Computed values

## Cu5NiF8 (R-3m)
r2SCAN results
largest on-site spin moment: 1.730 Bohr magnetons

## LaBiFe2O6 (R32), at p = 7.5 GPa
PBEsol results
largest on-site spin moment: 2.391 Bohr magnetons

## CrTi3MoN5 (I4mm)
HSE06 results
remark: not the ground state
largest on-site spin moment: 2.326 Bohr magnetons

## H2InFeO4 (Pm)
r2SCAN results
largest on-site spin moment: 4.017 Bohr magnetons

## FeNbS2Se2 (P-6m2)
HSE06 results
largest on-site spin moment: 2.819 Bohr magnetons

## EuZnSiSe4 (Ama2), (010)-plane biaxial strain: -1%
LDA results
largest on-site spin moment: 6.618 Bohr magnetons
strain energy per atom: 1.213 meV/atom
half-trace of the in-plane stress tensor (compression negative): -0.780 GPa

## IrFeCTe (Pmn2_1)
HSE06 results
largest on-site spin moment: 2.631 Bohr magnetons

## CdMn2ZnSe4 (Pm), (100)-plane biaxial strain: +3%
AM05+U results
largest on-site spin moment: 4.525 Bohr magnetons

## Cd2Mn3O8 (C2/m)
PBEsol results
largest on-site spin moment: 2.435 Bohr magnetons

## Li2CdFeF7 (Ima2)
r2SCAN results
largest on-site spin moment: 4.290 Bohr magnetons

## spinel CdCr2S4 (Fd-3m), spins ferromagnetic
PBE results
largest on-site spin moment: 2.759 Bohr magnetons
measured: CdCr2S4 (normal cubic spinel, Fd-3m): ordered moment 3 μB (single crystal, for Cr, 2 K, SQUID magnetometry)

## MnSe (R-3m), (0001)-plane biaxial strain: +2%
WC results
largest on-site spin moment: 4.208 Bohr magnetons